MoFe2B4 in Immm, -1% uniaxial strain parallel to [010] | PBEsol | lattice constant a: 2.976 Å | b: 3.038 Å | c-axis length: 12.56 Å | ρ: 7.339 g/cm³ | average nearest-neighbor distance: 1.939 Å | distance from boron to the closest atom in its first coordination shell: 1.787 Å [expt.: MoFe2B4 (Immm): a = 2.987, b = 3.097, c = 12.75 Å (single crystal, 293 K, single-crystal X-ray diffraction, on the paper's own axes)]
Fe3SnGe in R3m | r2SCAN | net spin moment: 1.41 Bohr magnetons per atom